Computed values

PdSi (P4/nmm) / DFT (PBE) / lattice constant a 3.398 Å / lattice constant c 5.041 Å / density 7.676 g/cm³ / mean distance to the nearest neighbour 2.474 Å / shortest distance between two atoms 2.474 Å [measured: PdSi (MnP type, Pnma): density = 7.693 g/cm³ (X-ray density)]
YSc6N7 (C2/m, #12) / DFT (PBEsol) / energy of formation -2.03 eV per atom
ordered Ge1.5Si1.5N4 (Pm, #6), C_N (site 4 of 8), substituted fraction x = 1/16 / r2SCAN meta-GGA / lattice constant a 7.830 Å / lattice constant b 3.009 Å / lattice constant c 7.897 Å / mean distance from the doped site to its 3 nearest neighbours 1.851 Å / change in volume per atom 1.131 %
Ge4H, two-dimensional crystal, H → Cl in the outermost H layer / optB88-vdW / work function 6.07 eV
TiCuAl4 (Cmmm, #65), V_Al⁰ (site 3 of 5), 24-atom supercell / r2SCAN meta-GGA / mean outward shift of the defect site's first shell of neighbours -0.017 Å / largest shift of a host atom 0.207 Å
InSbSeTe2 (R3m, #160), two-dimensional crystal, 3-layer stack / DFT-LDA / cleavage energy 0.40 J/m²
(010)-oriented alpha-Bi2O3 surface (P2_1/c, #14), 8.1 Å slab / r2SCAN meta-GGA / mean distance to the nearest neighbour 2.110 Å / distance between the film's outermost nuclei 7.200 Å / shortest distance between two atoms 2.084 Å
ordered InBr0.25Cl0.75 (Cm, #8) / r2SCAN meta-GGA / volume 30.5 Å³ per atom
(11-20)-oriented TiTaCN surface (R3m, #160), 6.1 Å slab / DFT (PBE) (remark: doubtful: it includes the strain energy of another functional's geometry) / surface energy 3.05 J/m²
hcp Li (P63/mmc), W substituting for Li, 1 in 48 / DFT-LDA / density of states within about 0.4 eV of the Fermi level 0.504 states/eV per atom
Hf2ZrS4Se2 (C2/m, #12), two-dimensional crystal, layer count 1 / PBE+D3(BJ) / mean distance to the nearest neighbour 2.573 Å / height between the outermost atoms 3.236 Å / lattice constant a 3.667 Å / lattice constant b 19.02 Å
AgGaTe2 (I-42d), Pb substituting for Ga, 1 in 8 / r2SCAN meta-GGA (remark: doubtful) / calculated widest gap near the Fermi level 0.229 eV [measured: undoped AgGaTe2 (chalcopyrite, I-42d): band gap = 1.32 eV (direct)]
SnGe (F-43m), (110) surface, 6.6 Å film, hydrogen-capped / DFT (PBE) / distance between the film's outermost nuclei other than H 4.290 Å / shortest distance between two atoms other than H 2.660 Å
(111)-oriented FeCo3 surface (Pm-3m, #221), 6.0 Å slab / vdW-DF-cx / calculated band gap 0.00 eV
(110)-oriented ZrTaC2 surface (P4/mmm, #123), 9.2 Å slab / DFT (PBEsol) / work function 3.56 eV
K2S (Fm-3m, #225), Cl_S, substituted fraction x = 1/8 / DFT (PBE) / lattice constant a 7.542 Å / mean distance from the doped site to its 8 nearest neighbours 3.416 Å / change in volume per atom 3.325 %
(010)-oriented wolframite InTaO4 surface, 17.4 Å slab / HSE06@PBE / calculated smallest direct gap 4.901 eV
HfO2, V_Hf⁰ in a sheet, supercell of 36 atoms, under hafnium-rich conditions / DFT (PBE) / defect formation energy 16.07 eV
TlInN2 (P3m1, #156), N_i⁰, 32-atom cell, μi = μi(pure element) / DFT (PBEsol) / defect formation energy 3.02 eV
CoNiB2 (Amm2), (010) surface, 7.2 Å film / DFT (PBEsol) / work function 5.09 eV
(001)-oriented Ga surface (Cmce, #64), 11.6 Å slab / rSCAN (remark: doubtful: it includes the strain energy of another functional's geometry) / surface energy 0.71 J/m² [measured: Ga (Cmce): mean surface energy = 0.77 J/m² (293 K)]
YSc3InN5 (Cm), neutral Li interstitial, 30-atom cell / RPBE / calculated widest gap near the Fermi level 0.749 eV / calculated gap between filled and empty levels 0.000 eV
Sr3CdIrO6 (R-3c, #167), Ga_Ir, substituted fraction x = 1/4 / DFT-LDA (remark: doubtful) / density of states within about 0.4 eV of the Fermi level 0.315 states/eV per atom / spin polarisation near the Fermi level -37.48 % / net spin moment of the cell 3.794 μB
ordered Mg0.2Cd0.4Zn0.4S (R3m, #160), Se_S (site 2 of 5), substituted fraction x = 1/20 / r2SCAN+D3(BJ) (remark: doubtful: it includes the strain energy of another functional's geometry) / substitution energy 0.58 eV
ordered In0.2Ga0.8Sb (Cm, #8), Zn_Ga (site 1 of 4), 8.33% Zn-doped / DFT (PBEsol) / lattice constant a 7.572 Å / lattice constant b 4.370 Å / lattice constant c 18.00 Å / mean distance from the doped site to its 4 nearest neighbours 2.616 Å / change in volume per atom -1.053 %
(100)-oriented rutile TiO2 surface, 11.5 Å slab / DFT (PBEsol) / mean distance to the nearest neighbour 1.876 Å / distance between the film's outermost nuclei 11.10 Å / shortest distance between two atoms 1.838 Å
Hf2S (P63/mmc), Cl substituting for S, 1 in 8 / MS2 (remark: doubtful) / density of states within about 0.4 eV of the Fermi level 0.479 states/eV per atom
(010)-oriented Ge2Sb2Te5 surface (Cm, #8), 6.0 Å slab / r2SCAN meta-GGA / ionization potential 4.62 eV
ThRu2 (I4_1/amd, #141), Fe_Ru, +1% (001) epitaxial strain, dopant fraction 1/16 / DFT (PBEsol) / substitution energy 0.12 eV
CV2 (P-3m1) / DFT (PBEsol) / lattice constant a 2.868 Å / lattice constant c 4.487 Å / density 5.917 g/cm³ / mean distance to the nearest neighbour 2.011 Å / shortest distance between two atoms 2.011 Å [measured: a = 2.9, c = 4.587 Å (Mo2C type), density = 5.75 g/cm³ (Mo2C type, x-ray)]
stishovite (SiO2) (P42/mnm), neutral O vacancy, 24-atom cell / DFT-LDA / calculated widest gap near the Fermi level 3.682 eV / calculated gap between filled and empty levels 3.682 eV [measured: undoped SiO2 (P42/mnm): optical gap = 8.75 eV (single crystal, 290 K, optical absorption threshold)]
HfNb3N4 (P-6m2), neutral Hf vacancy, 32-atom cell, from the pure elements / MACE-MPA-0 (machine-learned potential) / defect formation energy 2.09 eV